Computed values

AuSnSb (space group P213); PBEsol (remark: without LO-TO splitting); highest zone-center phonon frequency: 163 cm⁻¹
orthorhombic BaNiO2 (100) surface (space group Cmcm), 5.6 Å thick film; PBEsol; ionization potential: 2.50 eV
La6CSb2, film with its surfaces parallel to the (111) planes, approximately 12 Å thick, indexed in the ordered unit cell, with Y on the outermost La sites; r2SCAN; work function: 3.48 eV
tetragonal MgCd4S3Te2 (100) surface (space group I-4m2), 6.5 Å thick film; HSE12s; theoretical smallest direct gap: 2.044 eV
CsInVCl6 (space group P312); PBEsol (remark: not the ground state); net magnetic moment: 0.33 μB per atom
rhombohedral Rb4PtAs2 (space group R-3m), tin replacing arsenic, 1 of 8 replaced; PBEsol; density of states within about 0.4 eV of the Fermi level: 0.659 states/eV per atom
Sr2PdIn2, film with its surfaces parallel to the (001) planes, approximately 11 Å thick, indexed in the ordered unit cell, with Ga on the outermost In sites; TASK; density of states within about 0.2 eV of the Fermi level: 0.596 states/eV per atom
monoclinic AuInTe2 (space group P21); optB88-vdW; hole mass (harmonic mean over directions): 0.370 m_e
L10 VIr (101) surface (space group P4/mmm), 13.1 Å thick film; r2SCAN; mean distance to the nearest neighbour: 2.552 Å; distance between the film's outermost nuclei: 11.11 Å; shortest distance between two atoms: 2.528 Å
LN-type zinc metastannate; LDA; theoretical widest gap near the Fermi level: 1.323 eV; theoretical gap between filled and empty levels: 1.323 eV [lab value: band gap = 3.4 eV]
HfNiGe2 (space group P4/nmm), neutral Hf-on-Ni antisite, 32-atom cell; PBEsol; density of states within about 0.4 eV of the Fermi level: 0.514 states/eV per atom
Sr2SnO4 (space group Pbam); HSE06; theoretical widest gap near the Fermi level: 4.137 eV; theoretical gap between filled and empty levels: 4.137 eV [lab value: Sr2SnO4 (Cmce): optical gap = 4.6 eV (roughly, at an unstated temperature, by optical absorption)]
trigonal RbLiGeF6 (11-20) surface (space group P312), 10.4 Å thick film; HSE06; theoretical smallest direct gap: 5.697 eV
tetragonal Hf2CrIn (space group P4/mmm); PBEsol; lowest optical phonon at the zone centre (negative if imaginary): 84.91 cm⁻¹
monoclinic ZrS2Br2 (space group C2/m); r2SCAN+D3(BJ)-ATM; theoretical smallest direct gap: 1.744 eV
tetragonal LaTiAlGe2 (space group I-4m2); r2SCAN; density of states within about 0.2 eV of the Fermi level: 0.655 states/eV per atom
rhombohedral InGa4As2Sb3 (space group R3m), germanium replacing antimony (site 3 of 3), 1 of 9 replaced; r2SCAN+SOC; density of states within about 0.4 eV of the Fermi level: 0.138 states/eV per atom
Zr6In4AlGa (space group I4/mmm); r2SCAN; transverse speed of sound in a polycrystal: 2.751 km/s; elastic Debye temperature: 330.8 K
Sc2Ir2O7 (space group Fd-3m), V substituting for Ir, 1 in 8; PBEsol (remark: doubtful); substitution energy: -4.75 eV
tetragonal ordered In0.6Al0.4As (space group I-4m2); HSE06; theoretical widest gap near the Fermi level: 1.122 eV; theoretical gap between filled and empty levels: 1.122 eV
orthorhombic Ti3SiO (110) surface (space group Cmcm), 9.0 Å thick film; r2SCAN; theoretical band gap: 0.00 eV
TaGe2 (space group P3212), Ga substituting for Ge, 1 in 18; HSE06; density of states within about 0.4 eV of the Fermi level: 0.263 states/eV per atom
Ca4IrO6 (space group R-3c), Sb substituting for Ir, 1 in 4; PET-OMat-S+D3(BJ) (machine-learned potential); substitution energy: -2.58 eV
tetragonal CaNi2In2 (space group I4/mmm), neutral calcium-on-indium antisite, 25-atom supercell, referenced to the pure elements; PBEsol; formation energy: 0.52 eV
tetragonal Sc6GaN7 (space group I4/mmm); r2SCAN; formation energy: -1.88 eV per atom
Zr2SiGe (space group Pmc21); MS0; density of states within about 0.4 eV of the Fermi level: 0.287 states/eV per atom
tetragonal ZnGa5O8 (space group I-4m2), neutral interstitial hydrogen, 28-atom supercell; LDA; density of states within about 0.4 eV of the Fermi level: 0.049 states/eV per atom
fergusonite lutetium niobate; HSE06; lattice constant a: 6.982 Å; lattice constant b: 10.86 Å; lattice constant c: 5.039 Å; density: 7.729 g/cm³; mean distance to the nearest neighbour: 1.937 Å; β of the conventional cell: 131.7 ° [lab value: a = 6.981, b = 10.827, c = 5.041 Å (single crystal, single-crystal X-ray diffraction, on the paper's own axes)]
Ta2Co3Sn, film with its surfaces parallel to the (10-10) planes, approximately 13 Å thick, indexed in the ordered unit cell, with Ni on the outermost Co sites; LDA; work function: 4.25 eV
orthorhombic CaMg2MnSe4 (space group Fmmm), phosphorus replacing selenium (next to 1 Ca, 4 Mg and 1 Mn), 1 of 16 replaced; r2SCAN; substitution energy: 2.23 eV
tetragonal Mn2Fe3Pt2Ni3 (space group P4mm); OFR2 (remark: not the ground state); density of states within about 0.4 eV of the Fermi level: 0.881 states/eV per atom; spin polarisation near the Fermi level: -52.74 %; largest spin moment on one atom: 3.785 μB
orthorhombic Zn2CdTe3 (100) surface (space group Cmc21), 19.7 Å thick film; r2SCAN; surface energy: 0.26 J/m²